Computed values

According to PET-OMat-S (machine-learned potential), Cd3Zn3S2Se4 [P3m1] (+1.6% uniaxial strain along [1-100]) has a mean atomic volume of 25.6 Å³/atom.
According to LDA, monoclinic LaLuNb2O8 [No. 8] has a mean atomic volume of 13.0 Å³/atom.
When unstrained TaNi3 (I4/mmm) is measured, the volume is 12.26 Å³/atom (diffraction). At the r²SCAN+SOC level, tetragonal TaNi3 (-2.4% biaxial strain in the (100) plane) shows a mean atomic volume of 11.8 Å³/atom.
At the GFN1-xTB (tight binding) level, In2Ga2As3Sb [P3m1] (at 2 GPa) shows a mean atomic volume of 25.7 Å³/atom.
At the r²SCAN level, orthorhombic ZrSi3C4 [No. 38] shows a mean atomic volume of 11.8 Å³/atom.
At the HSE06 level, Cu2NiSnO4 [P2/m] shows a mean atomic volume of 12.2 Å³/atom.
At the HSE06 level, orthorhombic Al3Rh3NiPd2Zn3 [No. 44] shows a mean atomic volume of 13.3 Å³/atom.
According to HSE06, YPdCu4 [R3m] has a mean atomic volume of 15.3 Å³/atom.
In the lab, Bi2O3 (Pccn) shows a volume of 17.62 Å³/atom (293 K, diffraction). At the r²SCAN level, ε-Bi2O3 shows a mean atomic volume of 18.2 Å³/atom.
According to HSE06, FePtNi4 [P2/m] has a mean atomic volume of 12.1 Å³/atom.
According to r²SCAN+SOC, LaZr3 [P-6m2] has a mean atomic volume of 25.9 Å³/atom.
At the PBEsol level, rhombohedral ordered Mg0.4Cd0.6Se0.2Te0.8 [No. 160] shows a mean atomic volume of 32.5 Å³/atom.